First-principles data

antiperovskite La3InN (space group Pm-3m, no. 221) ((001) plane strained biaxially by +4.5%, remaining dimensions unchanged) was studied in AM05, where its DOS within ~0.2 eV of EF equals 0.541 states/eV per atom, its ΔE vs. the undeformed cell equals 52.68 meV/atom and its average of the two in-plane principal stresses (tension taken as positive) equals 6.241 GPa.
Within DFT-PBEsol, B2 VRu (space group Pm-3m, no. 221) (initialized in the P4/mmm phase) is found to have a DOS within ~0.2 eV of EF of 1.610 states/eV per atom, a Fermi-surface average of vF of 3.075 10⁵ m/s, a GH of 84.92 GPa, a Young's modulus E in the Hill approximation of 231.1 GPa, a C11 of 355.2 GPa and a C12 of 236.6 GPa.
Within MVS, La3NiGa5 (space group P-62m, no. 189) is found to have a DOS within ~0.2 eV of EF of 0.434 states/eV per atom.
In the lab, unstrained NaNiO2 (monoclinic Jahn-Teller distorted layered structure, C2/m) shows an ordered moment of 1 μB (powder, for Ni, neutron diffraction). Within DFT-PBEsol, O'3-sodium nickel dioxide ((001) plane strained biaxially by -0.75%) is found to have a DOS within ~0.2 eV of EF of 0.255 states/eV per atom, a Fermi-surface average of vF of 1.390 10⁵ m/s, a near-EF spin polarization of 88.64 %, a largest local magnetic moment (spin contribution) of 0.701 μ_B, a ΔE vs. the undeformed cell of 1.137 meV/atom and an average of the two in-plane principal stresses (tension taken as positive) of -2.236 GPa.
Within GAM, SrAuCu4 (space group P-6m2, no. 187) is found to have a DOS within ~0.2 eV of EF of 0.436 states/eV per atom.
Within DFT-PBEsol, YPtAlGe (space group Cmcm, no. 63) (same cell size and shape as LaPtAlGe) is found to have a DOS within ~0.2 eV of EF of 0.599 states/eV per atom.
KOsOBr4 (space group C2/m, no. 12) (uniaxial strain ε = -2.4% along [001]) was studied in rev-vdW-DF2, where its DOS within ~0.2 eV of EF equals 0.926 states/eV per atom.
Lu3O (space group P6_322, no. 182) was studied in PBEsol+U, where its DOS within ~0.2 eV of EF equals 1.052 states/eV per atom.
Within DFT-r2SCAN, Ca2Ir4ZnGe3 (space group P-4m2, no. 115) is found to have a DOS within ~0.2 eV of EF of 0.328 states/eV per atom, a GH of 46.58 GPa, a Young's modulus E in the Hill approximation of 126.5 GPa, a C11 of 209.6 GPa, a C12 of 99.11 GPa and a C13 of 127.2 GPa.
Within DFT (LDA), SrRuO3 (space group P63mc) (at 20 GPa) is found to have a DOS within ~0.2 eV of EF of 0.667 states/eV per atom.
V2C (vanadium hemicarbide) (space group P-3m1, no. 164) (same cell size and shape as Ta2C) was studied in TPSS, where its DOS within ~0.2 eV of EF equals 1.179 states/eV per atom and its Fermi-surface average of vF equals 1.435 10⁵ m/s.
Within AM05, rutile vanadium(IV) oxide (space group P4_2/mnm, no. 136) is found to have a DOS within ~0.2 eV of EF of 0.535 states/eV per atom, a near-EF spin polarization of 84.13 % and a largest local magnetic moment (spin contribution) of 1.022 μ_B.
Within DFT-r2SCAN, CaCrF6 (space group R-3m, no. 166) is found to have a DOS within ~0.2 eV of EF of 0.549 states/eV per atom, a near-EF spin polarization of 100 % and a largest local magnetic moment (spin contribution) of 2.038 μ_B.
Within DFT-PBEsol, BaAg2MnS4 (space group I222, no. 23) (shear strain of +1.5% between the [001] and [100] directions) is found to have a DOS within ~0.2 eV of EF of 0.372 states/eV per atom, a near-EF spin polarization of 86.34 %, a largest local magnetic moment (spin contribution) of 2.852 μ_B, a ΔE vs. the undeformed cell of 0.145 meV/atom and a shear stress σs of 0.144 GPa.
Within HISS, Ni3Sb2 (space group Ibam, no. 72) ((001) plane strained biaxially by +2%, remaining dimensions unchanged) is found to have a DOS within ~0.2 eV of EF of 0.304 states/eV per atom, a ΔE vs. the undeformed cell of 10.33 meV/atom and an average of the two in-plane principal stresses (tension taken as positive) of 5.105 GPa.
Within DFT (LDA), Y3RhPd2Ga3 (space group P-62m, no. 189) is found to have a DOS within ~0.2 eV of EF of 0.707 states/eV per atom.